| Compound | Space group | System | Theory | Remark | Volume [Å³/atom] | lab value |
|---|---|---|---|---|---|---|
| intermetallic ZnGa3 | P4/mmm, tetragonal | - | MACE-MPA-0 (machine-learned potential) | doubtful: it relaxed to a cell whose proportions differ from the given one's by over 8% | 18.0 | - |
| SrMn7O12 (strontium manganese oxide) | Im-3, cubic | - | SevenNet-0 (machine-learned potential) | - | 10.7 | - |
| C2H5O3Re | P21/c | at 3 GPa | HSE06+D3 | - | 9.5 | C2H5O3Re (P21/c) at ambient pressure: volume = 11.16 Å³/atom (150 K, diffraction) |
| ZnAlPSe | R3m, rhombohedral | - | PBEsol+U | - | 21.1 | - |
| Cd3Hg2ZnTe6 | Cm | -1.5% biaxial strain in the (001) plane | Stillinger-Weber (force field) | - | 32.3 | - |
| Sc4P3S | Cmmm, orthorhombic | - | BEEF-vdW | - | 18.6 | - |
| HgCdSTe | R3m | - | vdW-DF2 | - | 34.5 | - |
| intermetallic MgPd5Cd2 | I4/mmm, tetragonal | - | r²SCAN | - | 16.1 | - |